Simulation summary

Q: What does PBE+U give for Li3Ni4O8Zn (R-3m)?
A: The volume is 8.9 Å^3/atom.

Task: estimate the r²SCAN result for C8Ta3Ti4V (C2/m) (uniaxial strain ∥ [001]: +2.4%).
Answer: volume 10.6 Å^3/atom

Task: estimate the PBEsol result for zirconium silicate (ZrSiO4) (P63mc) ((0001) plane strained biaxially by +3%).
Answer: volume 23.8 Å^3/atom
As measured, unstrained ZrSiO4 (I41/amd) has a volume of 10.90 Å³/atom (diffraction).

Task: estimate the PET-OMat-S (machine-learned potential) result for LaHg5 (P6/mmm) (remark: doubtful: it relaxed to a cell whose proportions differ from the given one's by over 8%).
Answer: volume 27.4 Å^3/atom

Task: estimate the revPBE result for ordered CdS0.5Se0.5 (P3m1).
Answer: volume 28.6 Å^3/atom

Task: estimate the Stillinger-Weber (force field) result for ordered ZnS0.75Se0.25 (P3m1) (uniaxial strain ∥ [11-20]: +2%).
Answer: volume 20.7 Å^3/atom

Task: estimate the PET-OMat-S (machine-learned potential) result for CsMo2O6 (Fd-3m).
Answer: volume 15.7 Å^3/atom

Q: What does AM05 give for ordered Hf0.5Zr0.5O2 (Pc)?
A: The volume is 11.1 Å^3/atom.

Task: estimate the SevenNet-0 (machine-learned potential) result for tantalum arsenide (TaAs) (I41md).
Answer: volume 17.7 Å^3/atom

Q: What does PBE give for Ge2Pd6Si (P-62m) ((0001) plane strained biaxially by +3.6%)?
A: The volume is 15.2 Å^3/atom.

Task: estimate the rev-vdW-DF2 result for VSbO3 (P4mm) (remark: not the ground state).
Answer: volume 12.1 Å^3/atom

Task: estimate the PBE result for strontium titanate (SrTiO3) (P63/mmc).
Answer: volume 12.7 Å^3/atom
In the lab, SrTiO3 (Pm-3m) shows a volume of 11.91 Å³/atom (diffraction).

Q: What does PET-OMAD-S (machine-learned potential) give for bismuth oxyselenide (Bi2O2Se) (I4/mmm) (uniaxial strain ∥ [001]: -1.5%)?
A: The volume is 17.9 Å^3/atom.
Measurements on unstrained Bi2O2Se (I4/mmm) find a volume of 18.49 Å³/atom (diffraction).

Q: What does SCC-DFTB (tight binding) give for lonsdaleite silicon?
A: The volume is 20.4 Å^3/atom.
In the lab, Si (Fd-3m) shows a volume of 20.02 Å³/atom (diffraction).

Q: What does PBEsol give for FeInNP (Pmm2)?
A: The volume is 15.1 Å^3/atom.

Q: What does PBEsol give for Nb (Im-3m)?
A: The volume is 17.4 Å^3/atom.
In experiments on it, the volume is 18.07 Å³/atom (diffraction).

Task: estimate the PET-OMAD-S (machine-learned potential) result for Ge2Ru6Si (P-6) ((0001) plane strained biaxially by -1%).
Answer: volume 13.6 Å^3/atom

Task: estimate the PET-OMAD-S (machine-learned potential) result for Hf2TiNbN4 (Pmn21) (+2% biaxial strain in the (001) plane).
Answer: volume 10.9 Å^3/atom

Task: estimate the PBE result for ordered Ge1.5Si1.5N4 (Pm).
Answer: volume 11.7 Å^3/atom

Task: estimate the PBE result for Br2GeP2Zn2 (C2).
Answer: volume 25.7 Å^3/atom

Task: estimate the MACE-MPA-0 (machine-learned potential) result for ordered Ga0.5Al0.5 (C2/m) ((001) plane strained biaxially by +2%).
Answer: volume 17.5 Å^3/atom

Task: estimate the PET-OMat-S+D3(BJ) (machine-learned potential) result for delafossite CuInO2 (R-3m).
Answer: volume 13.9 Å^3/atom
In the lab, it shows a volume of 13.60 Å³/atom (diffraction).

Task: estimate the PBEsol result for Al2As5Ga2In (I-4m2) ((001) plane strained biaxially by +2%).
Answer: volume 24.3 Å^3/atom

Q: What does MACE-MPA-0 (machine-learned potential) give for F6InK3 (Fm-3m)?
A: The volume is 19.6 Å^3/atom.
In the lab, F6InK3 (Fd-3) shows a volume of 17.36 Å³/atom (diffraction).

Task: estimate the LDA result for hexagonal lanthanum bromide (P63/m).
Answer: volume 29.4 Å^3/atom
Experimentally, it has a volume of 30.98 Å³/atom (diffraction).

Q: What does GFN1-xTB (tight binding) give for Ge3Si (R-3m) (+1% biaxial strain in the (0001) plane)?
A: The volume is 24.1 Å^3/atom.

Task: estimate the PET-OMat-S (machine-learned potential) result for wolframite-type scandium tantalate ((100) plane strained biaxially by +0.8%).
Answer: volume 12.0 Å^3/atom

Q: What does PBE give for RuCoNiSi6 (P3m1) (-1.5% uniaxial strain along [0001])?
A: The volume is 13.7 Å^3/atom.

Q: What does PBE give for Hf2ZrSiO8 (Cm)?
A: The volume is 13.0 Å^3/atom.

Task: estimate the r²SCAN result for Au4BiIn (R3) ((0001) plane strained biaxially by -4.5%).
Answer: volume 20.1 Å^3/atom

Task: estimate the PBE result for O5TiW (Pmn21) (uniaxial strain ∥ [010]: +2%).
Answer: volume 13.7 Å^3/atom

Task: estimate the PBE+U result for CuF8FeRb4 (I4/mcm).
Answer: volume 18.2 Å^3/atom